Simulation summary

BLYP predicts that scheelite-type barium tungsten oxide (I4_1/a) has an electronic dielectric constant of 3.26.
revPBE predicts that CoLaGe3 (I4mm) has a formation energy per atom of -0.58 eV per atom.
r2SCAN+rVV10 predicts that α-Cd3P2 (P42/nmc) has a cohesive energy per atom of 2.34 eV per atom.
r2SCAN0 predicts that rock-salt thulium(II) telluride (Fm-3m) (4f electrons in the valence) has a V/N of 32.7 Å^3/atom. As measured, it has a volume of 31.82 Å³/atom (diffraction).
DFT-PBE gives halite (common salt) a TO phonon frequency at Γ of 151 cm^-1. In experiments on NaCl (Fm-3m), the zone-centre TO phonon is 164 cm⁻¹ (cubic).
HSE06+D3 predicts that β-brass (ZnCu) (Pm-3m) has a unit-cell parameter a of 2.896 Å. Experiment gives it a = 2.95 Å (β' (β-brass), CsCl type, 298 K).
DFT-PBEsol predicts that zinc-blende indium monophosphide (F-43m) has a formation energy per atom of -0.21 eV per atom. As measured, it has a formation enthalpy of -88.7 kJ/mol, or -0.46 eV/atom (298 K).
revTPSS predicts that Hg3Tl2S4 (C2/c) has a V/N of 25.8 Å^3/atom. When it is measured, the volume is 25.07 Å³/atom (293 K, diffraction).